Simulation summary

tetragonal HfCr$_2$N$_3$ (I4/mmm, no. 139)
functional: LAK
enthalpy of formation: -1.1 eV atom⁻¹

orthorhombic Nb$_2$WTaO$_8$ (Pmmm, no. 47)
functional: PBE
remark: doubtful: it includes the strain energy of another functional's geometry
enthalpy of formation: -2.3 eV atom⁻¹

hexagonal LuNi$_5$ (P6/mmm, no. 191)
functional: r2SCAN
remark: doubtful: it includes the strain energy of another functional's geometry
enthalpy of formation: -0.3 eV atom⁻¹

tetragonal LaYAl$_2$O$_6$ (I$\bar{4}$2m, no. 121)
functional: PBEsol
enthalpy of formation: -3.4 eV atom⁻¹

GeSi3O8 (P321)
functional: MACE-MPA-0 (machine-learned potential)
enthalpy of formation: -2.7 eV atom⁻¹

Si2CGe (R3m)
functional: PBEsol
enthalpy of formation: 0.3 eV atom⁻¹

beta-InSe
functional: r2SCAN+D3(BJ)
remark: doubtful: it includes the strain energy of another functional's geometry
enthalpy of formation: -0.7 eV atom⁻¹
experiment: InSe (phase not stated): formation enthalpy = -28.2 kcal/mol, or -0.611 eV/atom (298 K, combustion calorimetry)

cubic HgSO$_4$ (F$\bar{4}$3m, no. 216)
functional: SevenNet-l3i5 (machine-learned potential)
enthalpy of formation: -0.8 eV atom⁻¹
experiment: HgSO4 (Pmn21): formation enthalpy = -707.4 kJ/mol (powder, standard thermochemical table)

cubic La$_2$FeZrS$_6$ (Fm$\bar{3}$m, no. 225)
functional: PW91
remark: doubtful: it includes the strain energy of another functional's geometry
enthalpy of formation: -1.4 eV atom⁻¹

tetragonal Ba$_3$Hf$_2$SnO$_9$ (P4/mmm, no. 123)
functional: PBEsol
enthalpy of formation: -3.1 eV atom⁻¹

monoclinic ordered Cd$_{0.75}$Zn$_{0.25}$Te (Pm, no. 6)
functional: LDA
remark: doubtful: it includes the strain energy of another functional's geometry
enthalpy of formation: -0.3 eV atom⁻¹

hexagonal AgAu$_4$Sn (P$\bar{6}$m2, no. 187)
functional: PBE
enthalpy of formation: 0.0 eV atom⁻¹

monoclinic Hf$_2$WS$_3$Te$_3$ (Cm, no. 8)
functional: rev-vdW-DF2
enthalpy of formation: -0.9 eV atom⁻¹

cubic LuPdZnAl (F$\bar{4}$3m, no. 216)
functional: PW91
enthalpy of formation: -0.7 eV atom⁻¹

YScSi2O7 (C2/m), C2 order with 67% unlike pairs
functional: MACE-MPA-0 (machine-learned potential)
enthalpy of formation: -3.4 eV atom⁻¹

SnTiTe4 (P-3m1)
functional: rev-vdW-DF2
enthalpy of formation: -0.4 eV atom⁻¹

ordered Hf$_{0.5}$Ti$_{0.5}$Te$_3$, two-dimensional (2D) nanosheet
functional: PBE
remark: doubtful: it includes the strain energy of another functional's geometry
enthalpy of formation: -0.5 eV atom⁻¹

cubic ZnTaSbO$_6$ (F$\bar{4}$3m, no. 216)
functional: PBEsol
enthalpy of formation: -1.6 eV atom⁻¹

NbWAl10 (P312)
functional: PBEsol
enthalpy of formation: -0.2 eV atom⁻¹

triclinic Cd$_2$B$_2$O$_5$ (P$\bar{1}$, no. 2)
functional: PBE
enthalpy of formation: -1.8 eV atom⁻¹

Lu3ScAg4 (Im-3m)
functional: PBE
enthalpy of formation: -0.3 eV atom⁻¹

rhombohedral ordered SnS$_{0.6}$Te$_{0.4}$ (R$\bar{3}$m, no. 166)
functional: SevenNet-l3i5 (machine-learned potential)
enthalpy of formation: -0.3 eV atom⁻¹

BeZnS2 (P3m1)
functional: PBE+D3(BJ)
remark: doubtful: it includes the strain energy of another functional's geometry
enthalpy of formation: -1.0 eV atom⁻¹

rhombohedral LiBiO$_3$ (R$\bar{3}$, no. 148)
functional: r2SCAN
enthalpy of formation: -1.3 eV atom⁻¹